Computed values

DFT (PBEsol) gives the orthorhombic ZrNiSi$_2$(100) surface [Pmn2$_1$] (7.7 Å film) a vacuum work function of 4.07 eV.
DFT (PBE) gives the orthorhombic Hf$_2$ZrCN$_2$(010) surface [Imm2] (9.2 Å film) a vacuum work function of 2.49 eV.
As measured, HfC (Fm-3m) has a work function of 4 eV. DFT (PBE) gives the (110) surface of rock-salt HfC [Fm-3m] (8.1 Å film) a vacuum work function of 3.70 eV.
DFT (PBEsol) gives the cubic CaCd$_3$(111) surface [Pm-3m] (10.5 Å film) a vacuum work function of 3.35 eV.
optB88-vdW predicts that a free-standing 2D crystal of rhombohedral ScSbSTe$_2$ [R3m] (3 layers) (remark: doubtful) has a vacuum work function of 3.36 eV.
DFT (PBEsol) gives the (100) surface of HfNiSi2 [Pmn21] (3.8 Å film) a vacuum work function of 4.47 eV.
WC predicts that a (0001) film of Ag (about 7 Å thick) has a vacuum work function of 4.75 eV.
In the lab, TaN (phase not stated) shows a work function of 4.3 eV (film, approximate, gate metal). DFT (PBEsol) predicts that the WC-type tantalum nitride(11-20) surface (7.3 Å film) has a vacuum work function of 4.46 eV.
DFT-LDA predicts that the trigonal AuAgSn$_2$(10-10) surface [P-3m1] (11.2 Å film) has a vacuum work function of 4.56 eV.
Experiment gives CuO (C2/c) a work function of 5.34 eV (photoelectric threshold of semiconductor, surface possibly not fully clean). r2SCAN meta-GGA gives the tetragonal cupric oxide(101) surface [P4$_2$/mmc] (5.0 Å film) a vacuum work function of 5.66 eV.
DFT (PBEsol) gives the monoclinic Ti$_2$GeSi$_3$(100) surface [C2] (4.2 Å film) a vacuum work function of 4.30 eV.
As measured, Co (hcp, P63/mmc) has a work function of 4.92 eV (He I UPS). DFT (PBE) gives the dhcp cobalt(10-10) surface [P6$_3$/mmc] (8.6 Å film) a vacuum work function of 4.79 eV.
r2SCAN meta-GGA gives the monoclinic BaCa$_5$(010) surface [C2/m] (12.0 Å film) a vacuum work function of 2.88 eV.
DFT-LDA predicts that the rhombohedral ZrTiN$_2$(11-20) surface [R-3m] (4.7 Å film) has a vacuum work function of 3.04 eV.
DFT (PBEsol) predicts that the monoclinic Ta$_3$Ge$_5$Si(001) surface [C2] (20.1 Å film) has a vacuum work function of 4.43 eV.
When TiSi2 (Fddd) is measured, the work function is 3.95 eV. DFT (PBEsol) gives the (010) surface of C54 TiSi2 [Fddd] (10.3 Å film) a vacuum work function of 4.65 eV.
rev-vdW-DF2 predicts that a thin (11-20)-oriented layer of ThHg$_2$ (about 7 Å thick, with In for the outermost Hg) has a vacuum work function of 4.16 eV.
DFT (PBE) predicts that a (11-20) film of VN (about 8 Å thick) (remark: doubtful) has a vacuum work function of 4.11 eV.
DFT (PBEsol) predicts that the trigonal MnFeTe$_2$(11-20) surface [P-3m1] (6.1 Å film) has a vacuum work function of 4.43 eV.
r2SCAN meta-GGA gives the rhombohedral ZrTiC$_2$(11-20) surface [R-3m] (6.4 Å film) a vacuum work function of 3.30 eV.
DFT (PBEsol) gives the (11-20) surface of HfTaSi2 [R-3m] (3.7 Å film) a vacuum work function of 4.34 eV.
DFT (PBEsol) gives the trigonal TiW$_2$(0001) surface [P-3m1] (13.7 Å film) a vacuum work function of 4.10 eV.
Measurements on the (110) surface of Ni (Fm-3m) find a work function of 5.04 eV (fcc, single crystal, (110) face, photoemission). DFT (PBEsol) predicts that the fcc nickel(110) surface (3.7 Å film) has a vacuum work function of 4.58 eV.
DFT (PBEsol) predicts that the tetragonal NiRu(110) surface [P4/mmm] (10.9 Å film) has a vacuum work function of 5.00 eV.
DFT-LDA gives the (010) surface of TiMoSi2 [P-6m2] (8.8 Å film) a vacuum work function of 3.96 eV.
DFT (PBE) predicts that the (010) surface of Ta3Nb2C5 [Immm] (4.4 Å film) has a vacuum work function of 3.46 eV.
r2SCAN+rVV10 predicts that the monoclinic PtNiAl$_2$(100) surface [P2$_1$] (9.5 Å film) has a vacuum work function of 4.60 eV.
DFT (PBE) gives the orthorhombic TaWMo(010) surface [Fmm2] (6.9 Å film) a vacuum work function of 4.73 eV.
DFT (PBE) predicts that the monoclinic CaMn$_5$S$_6$(100) surface [C2/m] (16.6 Å film) (remark: not the ground state) has a vacuum work function of 4.51 eV.
WC predicts that the tetragonal FeNiZnSn(110) surface [P4mm] (6.4 Å film) has a vacuum work function of 4.30 eV.
DFT-LDA gives a sheet of Zr2S2SeTe [Pm] (3 layers) a vacuum work function of 5.25 eV.
r2SCAN meta-GGA gives the monoclinic Ni$_3$In$_2$Bi$_2$(001) surface [C2/m] (15.4 Å film) a vacuum work function of 3.90 eV.